1. LuBeCrO4 in Pnma, temperature: 300: Boltzmann equation in PET-OMat, on a structure that the potential relaxed and DFT didn't (remark: without scattering by spins) MLIP-BTE κl ∥ b at 300 K 10.60 W/mK, κL,c(300 K) from MLIP + phonon BTE 18.33 W/mK
2. Ga₇AsN₈ in #8: r2SCAN+rVV10 ρ 5.92 g/cm³, energy above the convex hull of competing phases 64 meV per atom, E_coh per atom 4.48 eV per atom
3. MgMnS₂ in #115: HSE06 calculated band gap 4.1 eV
4. CuNb₃O₈ in #14: r2SCAN largest eigenvalue of κ_lat (r2SCAN, phonon BTE, T = 300 K) 2.55 W/mK, κ_lat/α_linear (r2SCAN, 300 K) 0.21 MW/m
5. BeGa₂O₄(100) slab in #62: r2SCAN specific surface energy 0.8 J/m²
6. Tb₂PBr₂ in #164: r2SCAN reflectance contrast between polarisations at 555 nm 22 points
7. W₂O₅ in #32: r2SCAN+U net magnetization 0.0 μB per atom
8. CsScHf₇O₁₆ in #1: r2SCAN0 volume 15 A^3/atom
9. PtTiO₄ in #65: HSE06 calculated smallest valence-to-conduction band separation at the same k-point 1.34 eV
10. Sc₂S₃ in #70: AMSET without the carriers' screening of phonons (r2SCAN's bands fitted to HSE06's, with spin-orbit coupling) polar optical phonon (POP) fraction of intrinsic hole scattering at 600 K 98 %, AMSET p-type PF_best/PF_worst at 600 K and the optimal doping for the best axis 1.8, p-type PF_max (AMSET, best axis, 600 K) 9.1 μW/(cm K²), electrical conductivity σ computed with AMSET for 10¹⁹ cm⁻³ hole doping at 600 K 14 S/cm, μh (p = 10¹⁹ cm⁻³, 600 K, AMSET) 9 cm²/(V s)
11. Na₈PdGa in #129: r2SCAN average interband ε2 from 800 to 2500 nm 8.5, spectrally averaged (700–1350 nm) volume-normalised absorption of a small nanosphere in water 2.4 μm² per μm³, spectrally averaged (400–700 nm) volume-normalised absorption of a small nanosphere in water 108.2 μm² per μm³
12. PrCr2Si2C in P4/mmm, no spin: r2SCAN volume 14 A^3/atom
13. RbHgCd₂Te₃ in #136: r2SCAN enthalpy of formation -0.6 eV per atom
14. InC₃Te in #187, temperature: 300: r2SCAN+rVV10 (remark: without scattering by electrons) average LTC at 300 K excluding isotope scattering, from r2SCAN Boltzmann transport calculations 146.49 W/mK
15. NbSb3O7 in P-1: r2SCANh (remark: without LO-TO splitting) highest-frequency Γ mode without LO–TO splitting 872 cm⁻¹
16. Dy₉S₈F₁₁ in #194: r2SCAN+rVV10 (remark: 4f moments left out) net magnetization 0.0 μB per atom
17. NaLa₂BiTeSe in #164: r2SCAN with the gap of HSE06, with independent particles optical constant k of the film at 248 nm 1.87, n_film(248 nm) 2.69
18. Co2NiPt in Cmcm, (021) surface: r2SCAN specific surface energy 2.4 J/m²
19. Cu2MnIn in Fm-3m: r2SCAN volume 15 A^3/atom [expt.: volume = 14.80 Å³/atom (diffraction)]
20. Mg6(NO3)(OH)7F4 in P21: r2SCAN+rVV10 enthalpy of formation -2.2 eV per atom
21. La₃BiThSbHO₃ in #25: r2SCAN volume 22 A^3/atom
22. Ba3SnS in R3c: r2SCAN ρ 4.43 g/cm³, energy above the convex hull of competing phases 74 meV per atom, E_coh per atom 3.82 eV per atom
23. LaAl2N3 in Cmc21: r2SCAN hydrostatic charge constant (dh) 3.8 pC/N, minimum principal strain per unit electric field along the polar axis -0.6 pC/N, largest shear piezoelectric strain constant 16.1 pC/N, max. thickness-shear k² 9.9 %
24. Mn₂GaAlSi₂(103) slab in #99, no spin: r2SCAN (remark: may be polar) specific surface energy 2.2 J/m²